Calculated properties

formula  space group  system  method  remark  result  experiment
Cd2SSe  P3m1  P3m1 order with 25% unlike pairs  Stillinger-Weber (force field)  -  volume 26.2 Å³/atom  -
cubic iron gallium sulfide Fe4GaS8  F-43m, No. 216  -  PET-OMat-S (machine-learned potential)  not the ground state; without LO-TO splitting  highest optical phonon frequency at Γ 389 cm-1  -
monoclinic scandium gallium indium nitride Sc2GaIn3N6  Cm, No. 8  -  PET-MAD-S 1.6+D3(BJ) (machine-learned potential)  -  E_f -0.77 eV atom⁻¹  -
trigonal tungsten zirconium selenide WZrSe4  P3m1, No. 156  -  PET-MAD-S 1.6 (machine-learned potential)  doubtful: it includes the strain energy of another functional's geometry  E_f -0.88 eV atom⁻¹  -
wurtzite AlP  P63mc  -  DFT-PBE  -  volume 20.9 Å³/atom  -
orthorhombic tungsten molybdenum silicide WMo2Si6  C222, No. 21  under biaxial strain of -3% in the (001) plane  DFT-PBEsol  -  elastic strain energy 36.96 meV atom⁻¹; average in-plane normal stress (+ tensile, − compressive) -15.87 GPa  -
Ba2ZrTiO6  P4/mmm  +2.4% uniaxial strain along [110]  rev-vdW-DF2  -  calculated band gap 1.71 eV  unstrained Ba2ZrTiO6 (alloy, Pm-3m): band gap = 3.3 eV (diffuse reflectance)
orthorhombic tungsten molybdenum oxide WMoO5  Amm2, No. 38  under biaxial strain of +2.4% in the (001) plane  revTPSS  -  D(E) averaged from about 0.2 eV below to about 0.2 eV above EF 0.408 states/eV per atom  -
orthorhombic lanthanum gold tin silicide La2AuSn3Si3  Amm2, No. 38  P = 1 GPa  DFT-PBEsol  -  a 4.323 angstrom; cell length b 4.178 angstrom; lattice parameter c 23.14 angstrom; density 7.272 g/cm^3; mean nearest-neighbor separation 2.712 angstrom; average distance from the Sn site to the atoms in its nearest-neighbour shell 2.899 angstrom  -
tetragonal titanium niobium oxide TiNbO4  I-4m2, No. 119  -  DFT (r2SCAN)  doubtful: it includes the strain energy of another functional's geometry  E_f -3.02 eV atom⁻¹  -
CaAgNiP2  I-4m2  -  DFT-PBEsol  -  volume 16.0 Å³/atom  -
hexagonal Si  P63/mmc, No. 194  -  DFT-PBE  -  D(E) averaged from about 0.2 eV below to about 0.2 eV above EF 0.430 states/eV per atom  -
orthorhombic barium tantalum oxide Ba2Ta2O7  Imma, No. 74  under biaxial strain of +1.5% in the (010) plane  DFT-PBE  -  elastic strain energy 4.548 meV atom⁻¹; average in-plane normal stress (+ tensile, − compressive) 3.365 GPa  -
fcc Co  -  -  PBE+rVV10L  -  bulk elastic modulus 222 GPa  bulk modulus = 187 GPa (fcc)
orthorhombic FeSbO4  Cmmm, No. 65  +1.2% [010] uniaxial strain  DFT (r2SCAN)  -  volume 11.2 Å³/atom  -
HfSnSeS3  -  sheet, uniaxial strain εxx = +2%, x ∥ shortest lattice vector  DFT-PBEsol  -  elastic strain energy 2.673 meV atom⁻¹; σ2D (uniaxial, tensile positive) 0.994 N/m  -
zinc-blende SiC  -  -  SevenNet-0 (machine-learned potential)  -  hardness (Vickers, empirical estimate) 17.99 GPa; speed of sound (longitudinal, polycrystalline) 10.72 km/s; isotropic aggregate VS 6.128 km/s; Debye temperature from elastic wave velocities 926.0 K  microindentation hardness = 25.5 GPa (β), longitudinal speed of sound = 11.2 km/s (cubic), Debye temperature = 1200 K (3C); SiC (P63mc): transverse speed of sound = 7.64 km/s (ceramic, pressureless sintered Enhanced Hexoloy, residual porosity, density 3.156 g/cm3, ultrasonic)
SrPbO3  P3m1  -  MACE-MPA-0 (machine-learned potential)  -  lowest optical phonon frequency at Γ (imaginary shown as negative) 79.89 cm-1  -
rhombohedral HfSiO4  R-3m, No. 166  P = 8 GPa  DFT-PBE  -  a 5.366 angstrom; lattice parameter c 30.39 angstrom; density 3.558 g/cm^3; mean nearest-neighbor separation 1.715 angstrom; mean bond length between the Hf site and its 4 nearest neighbours 1.884 angstrom  HfSiO4 (hafnon, zircon type, I41/amd) at ambient pressure: density = 7 g/cm³
ZrNb2N3  P-3m1  at 8 GPa  DFT-PBEsol  -  relative volume variation -2.420 %  -
indium gallium sulfide In5GaS6  -  sheet  DFT (r2SCAN)  -  calculated band gap 2.17 eV  -
orthorhombic tantalum oxide Ta2O5  Cmmm, No. 65  +2% biaxial strain in (100), no Poisson relaxation  PET-OMAD-S (machine-learned potential)  -  elastic strain energy 18.64 meV atom⁻¹; average in-plane normal stress (+ tensile, − compressive) 10.39 GPa  -
h-WO3  P6/mmm, No. 191  P = 15 GPa  DFT-PBE  -  calculated band gap 0.75 eV  WO3 (hexagonal, P6/mmm): band gap = 2.74 eV (nanostructure, UV-vis diffuse reflectance)
tetragonal strontium calcium titanium oxide SrCaTi2O6  P4/mmm, No. 123  -  DFT-PBEsol  -  calculated band gap 1.77 eV  -